Simulation summary

With vdW-DF-cx, we obtain for Ca1 Cu2 Ni1 (R3m) a volume of 17.1 Å³ per atom.

Calculations on Ba3 S4 Sr1 (R-3m) with SevenNet-0 (machine-learned potential) yield a volume of 32.1 Å³ per atom.

Calculations on Al3 Ga1 N3 P1 (Pm) with PBEsol yield a volume of 12.6 Å³ per atom.

With vdW-DF3-opt2, we obtain for 3R-niobium disulfide (R3m) a volume of 19.1 Å³ per atom.

With HSE06, we obtain for Cd1 Mg2 Ni3 Zn2 (Immm) a volume of 14.2 Å³ per atom.

Calculations on CeOBr (P4/nmm) with PBEsol+U yield a volume of 20.5 Å³ per atom.

With PET-OMat-S (machine-learned potential), we obtain for Cl6 Rb3 Sc1 (R-3) a volume of 34.5 Å³ per atom. When Cl6 Rb3 Sc1 (Fm-3m) is measured, the volume is 30.52 Å³/atom (293 K, diffraction).

With PBEsol, we obtain for O6 Sc3 Y1 (R-3) a volume of 13.0 Å³ per atom.

With MACE-MPA-0 (machine-learned potential), we obtain for ZrB (Cmcm) a volume of 13.5 Å³ per atom.

With HISS, we obtain for Pb2MgSnSe4 (P2/m) (+0.75% uniaxial strain along [010]) a volume of 26.6 Å³ per atom.

Calculations on Co2 Ga1 Y2 (Immm) with HSE06 yield a volume of 18.2 Å³ per atom.

With r²SCAN, we obtain for In2 N7 Sc4 Y1 (R3m) a volume of 12.2 Å³ per atom.

Calculations on Li3Cl2At (Imm2) (+2.4% biaxial strain in the (001) plane) with HSE06 yield a volume of 25.2 Å³ per atom.

With LDA, we obtain for Ga1 La3 Mg2 (P-3m1) a volume of 27.9 Å³ per atom.

Calculations on B4 Hf1 Sc1 (Immm) with SevenNet-l3i5 (machine-learned potential) yield a volume of 9.9 Å³ per atom.

Calculations on CdHg2S2Se (R3m) with M06-SX yield a volume of 26.9 Å³ per atom.